First-principles data

In3Al3PAs5 (Cm), -1.5% uniaxial strain along [001]; DFT (PBEsol); longest In bond length in the first coordination shell 2.637 Å; average strain perpendicular to the loading direction 0.410 %
C15 Cr2Nb (Fd-3m), +3% biaxial strain in the (001) plane, other dimensions held; DFT (PBE); mean nearest-neighbour distance 2.625 Å; smallest first-neighbour distance of chromium 2.491 Å; longest Cr bond length in the first coordination shell 2.527 Å
Ti8Si7Ge (P2/m); DFT (PBE); enthalpy of formation -0.51 eV atom⁻¹
GaAlO3 (R-3); PET-OMat-S (machine-learned potential); cell volume per atom 9.4 Å³ per atom
rhombohedral AlBAs2 (R3m); DFT (r2SCAN); cell volume per atom 18.3 Å³ per atom
monoclinic PtCrO2 (C2/m), +1% biaxial strain in the (010) plane; DFT (PBEsol); longest O bond length in the first coordination shell 2.019 Å; out-of-plane strain normal to (010) -0.919 %
rhombohedral Al2Ga3InN6 (R3); DFT-LDA; electron effective mass m* 0.20 mₑ
MnP-type PdSi (Pnma), +0.8% biaxial strain in the (010) plane; DFT (PBEsol); lattice parameter along the a axis 5.596 Å; cell parameter along the b axis 3.415 Å; cell parameter along the c axis 6.133 Å; mass per unit volume 7.622 g/cm³; mean nearest-neighbour distance 2.439 Å; smallest first-neighbour distance of palladium 2.439 Å [lab value: PdSi (Pnma): a = 5.617, b = 3.391, c = 6.153 Å (diffraction, on the paper's own axes); unstrained PdSi (MnP type, Pnma): density = 7.693 g/cm³ (X-ray density)]
Cu2O (Pn-3m), -3% uniaxial strain along [111]; PBE+U; calculated smallest direct gap 0.783 eV [lab value: unstrained Cu2O (Pn-3m): band gap = 2.2 eV (0 K)]
monoclinic ordered InP0.2As0.8 (Cm), -1.5% biaxial strain in the (001) plane; GFN1-xTB (tight binding); cell volume per atom 27.4 Å³ per atom
orthorhombic Ti2ZrO6 (C222); DFT (PBE); cell volume per atom 21.9 Å³ per atom
YSb3Te6, ultrathin sheet; DFT (PBEsol); enthalpy of formation -0.39 eV atom⁻¹